Calculated properties

formula, symmetry, system, functional, result, experiment
AlTi15O32, #65, -, r2SCAN+U, calculated density 4.19 g/cm3; decomposition energy (negative if stable) 29 meV atom⁻¹; N(EF) 0.11 per eV per atom, -
La4Cu2Ga2Si2BrF, #160, -, r2SCAN+rVV10, weighted surface energy of the Wulff shape 0.68 J/m^2; Wulff area ratio A_{hkl}/A_total for the dominant form 60 %; flatness of the equilibrium crystal habit 3.13; particle sphericity from the Wulff construction 0.74, -
Sc(SH)S, R3m, -, QSGW with the vertex, Eg (QSGW with vertex corrections) 3.53 eV; Eg^dir (QSGW + vertex) 4.36 eV, -
alpha-stannous sulfide (100) surface, -, -, r2SCAN+rVV10, ionization potential 4.60 eV, "ionisation energy 4.87 eV (orthorhombic (GeS-type, Pnma), (100) face, XPS secondary cut-off)"
BaLaTi2N4, #99, -, DFT-r2SCAN, computed band-gap energy 0.00 eV, -
Zr2N3H2, #166, -, r2SCAN+D4, B0 89 GPa, -
ZrN, P63/mmc, -, DFT-r2SCAN, calculated density 7.12 g/cm3; energy of cohesion 7.05 eV per atom; N(EF) 0.198 per eV per atom, "ZrN (NaCl type, Fm-3m): cohesive energy 7.52 eV per atom; ZrN (fcc, Fm-3m): density 7.09 g/cm³"
Ir5Cd2SiB2, #127, -, DFT-r2SCAN, calculated density 15.56 g/cm3; decomposition energy (negative if stable) 47 meV atom⁻¹; energy of cohesion 5.76 eV per atom; N(EF) 0.12 per eV per atom, -
Ca2TiO4, #227, -, DFT-r2SCAN, magnetic moment per atom 0.00 μB/atom, -
Ti2Ir3Ga, C2/m, -, DFT-PBEsol, modulus of elasticity in shear 105 GPa; Young's modulus 276 GPa, -
Li3Zn4NbS8, #3, -, DFT-r2SCAN, computed band-gap energy 2.20 eV, -
Mo5ReAsTe7, #1, -, DFT-r2SCAN, B0 36 GPa, -
Li4CdGe2Te2Se5, #1, -, DFT-HSE06, computed band-gap energy 2.48 eV, -
AcFe3, #11, -, DFT-r2SCAN, calculated density 8.51 g/cm3; energy of cohesion 4.11 eV per atom; N(EF) 0.624 per eV per atom, -
Ta3Mo2Bi2, #123, -, DFT-r2SCAN, calculated density 12.46 g/cm3; energy of cohesion 5.71 eV per atom; N(EF) 0.424 per eV per atom, -
PbY6Ge2S14, #143, H in an interstitial position (H_i), "the study of a defect (r2SCAN, against HSE06's band edges)", "defect formation energy E_f (EF at midgap, most favorable chemical potentials) 1.48 eV", -